Simulation summary

With Stillinger-Weber (force field), we obtain for Hg6SSe2Te3 (P3m1) a volume per atom of 30.2 Å³/atom. Measurements on BiTaO4 (Pnna) find a volume of 13.72 Å³/atom (diffraction). Calculations on triclinic bismuth tantalate with WC yield a volume per atom of 13.4 Å³/atom. With r2SCAN meta-GGA, we obtain for Li$_{3}$ClI$_{2}$ (Imm2) (-0.75% biaxial strain parallel to (001)) an elastic strain energy of 0.170 meV/atom and an average of the two in-plane principal stresses (tension taken as positive) of -0.130 GPa. With HSE06 hybrid DFT, we obtain for BaCa$_{2}$LaCu (P4/mmm) a computed electronic band gap of 0.00 eV.